rutile ZnF2 [P42/mnm, tetragonal] (at 9 GPa) was studied in AM05, where its calculated electronic band gap equals 3.67 eV. As measured, ZnF2 (P42/mnm) at ambient pressure has a band gap of 7.0 eV.
Within PBEsol, cubic LaH2 (-1.5% biaxial strain in the (001) plane, other dimensions held) is found to have a calculated electronic band gap of 0.00 eV. Measurements on unstrained LaH2 (Fm-3m) find a band gap of 0 eV (metallic, no gap).
ScAuO2 [P63/mmc, hexagonal] was studied in HSE06, where its calculated electronic band gap equals 2.99 eV.
GeSiC2 [P-4m2, tetragonal] (-1% biaxial strain in the (100) plane) was studied in GFN1-xTB (tight binding), where its calculated electronic band gap equals 2.18 eV.
L12 MgAg3 [Pm-3m] (-2.4% biaxial strain in the (001) plane, other dimensions held) was studied in PBE, where its calculated electronic band gap equals 0.00 eV.
VCoSi [F-43m, cubic] was studied in r2SCAN, where its calculated electronic band gap equals 0.80 eV.
Within GW (G₀W₀@PBE), GaBAs2 [P-4m2, tetragonal] (+2.4% biaxial strain in the (001) plane) is found to have a calculated electronic band gap of 1.15 eV.
Na2Te [Fm-3m, cubic] (at 2 GPa) was studied in PBE, where its calculated electronic band gap equals 2.27 eV.
hexagonal Na3Sb [P63/mmc] was studied in GW (G₀W₀@PBE), where its calculated electronic band gap equals 1.02 eV. Measurements on it find a band gap of 1.1 eV (α).
Within LAK, hexagonal TiB2 is found to have a calculated electronic band gap of 0.00 eV. Experimentally, TiB2 (P6/mmm) has a band gap of 0 eV (a metal, no gap).
orthorhombic SiS2 (+3.6% uniaxial strain along [100]) was studied in HSEsol, where its calculated electronic band gap equals 3.74 eV.
zinc-blende BP (-1% uniaxial strain along [111]) was studied in PBEsol, where its calculated electronic band gap equals 1.03 eV. Experimentally, unstrained BP (adamantine, F-43m) has a band gap of 2.0 eV (300 K).